We ran r2SCAN+D3(BJ) on C29H23OP (space group Cc) (at 0.5 GPa) and found that its volume is 10 Å³ per atom. In the lab, C29H23OP (Cc) at ambient pressure shows a volume of 10.57 Å³/atom (273 K, diffraction).
We ran PBEsol on Pb2OPo (space group P4/nmm) (remark: doubtful) and found that its mean electronic relative permittivity is 23.42 and its long-wavelength refractive index (mean over directions) is 4.840.
When arsenopyrite-type IrN2 (-1.5% biaxial strain in the (100) plane) is calculated with TM, the electron effective mass is 1.65 electron masses.
When CrI6MgRb (space group P312) is calculated with PBEsol, the magnetic moment is 0.3 μB per atom.
When HgS (space group P6_3/mmc) is calculated with PET-MAD-S 1.6 (machine-learned potential) (remark: doubtful: it includes the strain energy of another functional's geometry), the formation energy is 0.0 eV per atom. Experimentally, HgS (P3121) has a formation enthalpy of -58.2 kJ/mol, or -0.302 eV/atom (298 K, red form).
We ran PBEsol on H2La2STe (space group P-3m1) (+3% uniaxial strain along [1-100]) and found that its energy relative to the unstrained cell is 6.500 meV/atom and its uniaxial stress, positive in tension is 3.510 GPa.
We ran r2SCAN on AgAlTiO4 (space group I-4) and found that its density is 3.868 g/cm³, its mean distance to the nearest neighbour is 1.844 Å, its lattice constant a is 5.053 Å, its lattice constant c is 24.89 Å and its mean distance from the Ti site to its 4 nearest neighbours is 1.822 Å.
We ran LDA on MoMn2Al5 (space group I4/mmm) (-4.5% uniaxial strain along [100]) and found that its magnetic moment is 0.5 μB per atom.